Calculated properties

GeC in Cm, -1.2% [010] uniaxial strain
functional: PBEsol
longest distance from Ge to its first shell of neighbours: 2.559 Å
mean transverse strain: 0.171 %

Ba4HfO6 in R-3c
functional: PBE
volume: 18.8 Å³/atom

MgHg3Zn2S6 in P3m1, -0.75% [0001] uniaxial strain
functional: MACE-MPA-0+D3(BJ) (machine-learned potential)
energy relative to the unstrained cell: 0.293 meV/atom
uniaxial stress, positive in tension: -0.556 GPa

HfZr3O8 in P-4m2, +1.6% biaxial strain parallel to (001)
functional: PBEsol0
theoretical band gap: 6.15 eV

PbZrO3 in Amm2, -1% uniaxial strain along [010]
functional: PBE
volume: 15.0 Å³/atom
experiment: unstrained PbZrO3 (Amm2): volume 14.36 Å³/atom (diffraction)

WMoO6 in P21/m, -2% uniaxial strain along [001]
functional: rev-vdW-DF2
lattice constant a: 3.845 Å
lattice constant b: 3.745 Å
lattice constant c: 13.93 Å
density: 6.227 g/cm³
mean distance to the nearest neighbour: 1.788 Å
shortest distance from Mo to its first shell of neighbours: 1.684 Å

Ge2Sn3SiN8 in Pm, -0.75% biaxial strain in the (100) plane
functional: PBE
volume: 14.3 Å³/atom

FePtNi in P3m1
functional: PET-OMat-S (machine-learned potential)
volume: 13.1 Å³/atom

WMoCuAl5 in P4/mmm, +2.25% shear strain between [110] and [001]
functional: EAM (force field)
energy relative to the unstrained cell: 1.143 meV/atom
shear stress: 1.006 GPa

TiPdAl2 in Fm-3m, under an applied pressure of 4.5 GPa
functional: PBEsol
remark: doubtful
largest spin moment on one atom: 0.675 μB

Zr2CN in P4/mmm, +2.25% uniaxial strain along [100], other dimensions held
functional: PBEsol
mean distance to the nearest neighbour: 2.304 Å
shortest distance from Zr to its first shell of neighbours: 2.304 Å
longest distance from Zr to its first shell of neighbours: 2.332 Å

Pb2LaNbO6 in Pmm2
functional: r²SCAN
theoretical smallest direct gap: 2.369 eV